DFT results

1. Ba1 Ca2 F6 (Immm): r2SCAN atomic volume 15 Å^3/atom
2. C1 Li3 Sc2 V2 (R-3m): PBEsol formation enthalpy -0.1 eV per atom
3. Ag2 F3 (Pnma): r2SCAN atomic volume 15 Å^3/atom
4. U2Ru2Sn (P4/mbm): r2SCAN theoretical density 13.10 g/cm^3, E_coh 5.72 eV per atom, total density of states (TDOS) at E_F 0.97 per eV per atom
5. rhombohedral LaFeO3 (R-3c): r2SCAN maximum on-site magnetic moment 3.79 Bohr magnetons, magnetization 0.00 T, E(lowest non-FM order) − E(FM) -326 meV per magnetic atom [experimental value: LaFeO3 (Pnma): ordered moment = 4 μB (for Fe, 290 K, neutron powder diffraction), saturation magnetisation = 0.008294 T (weak ferromagnetism of canted antiferromagnet)]
6. Fe1 I1 K1 O6 (P312): r2SCAN+U atomic volume 15 Å^3/atom
7. Ca3 Cs1 I6 (P-1): r2SCAN+rVV10 atomic volume 43 Å^3/atom
8. Co2 O5 Rb2 (Cmce): r2SCAN+U theoretical density 3.42 g/cm^3
9. Fe3 Si1 (Pm-3m), double counting: fixed, kelvin: 1200: PBEsol+DMFT at 1200 K with a fixed double counting, paramagnetic DMFT bandgap E_g in the PM phase 0.0 eV, m*/m_band (DMFT) 2.6, linear specific-heat coefficient γ (DMFT, per f.u.) 66.5 mJ/(mol K²), maximum persistent local magnetic moment along one axis in the paramagnetic state (DMFT) 1.6 Bohr magnetons, largest unscreened (instantaneous) local moment along one axis within DMFT 2.17 Bohr magnetons [experimental value: Fe3 Si1 (Fm-3m): band gap = 0 eV (metallic, no gap)]
10. Ga6 Pt6 Rh1 Sc4 (Im-3m): r2SCAN theoretical density 11.20 g/cm^3, formation energy with respect to competing phases 12 meV/atom, E_coh 5.34 eV per atom, total density of states (TDOS) at E_F 0.47 per eV per atom
11. Ag1 La1 Se2 (P21/c): r2SCAN formation enthalpy -1.5 eV per atom
12. Ni4 Pd1 Pt1 (C2/m): PBEsol maximum on-site magnetic moment 0.73 Bohr magnetons, magnetization 0.55 T, magnitude of the spin polarisation of the Fermi-level density of states 78 %, E(lowest non-FM order) − E(FM) 53 meV per magnetic atom
13. CeCoSi (P4/nmm), no spin: PBE atomic volume 18 Å^3/atom
14. La1 Na1 S2 (R-3m): HSE06 calculated energy gap 3.3 eV
15. Mg1 Mo3 Sc2 (P63/mmc): PBE formation enthalpy 0.1 eV per atom
16. Ba2NiTeO6 (R-3m): PBE formation enthalpy -1.8 eV per atom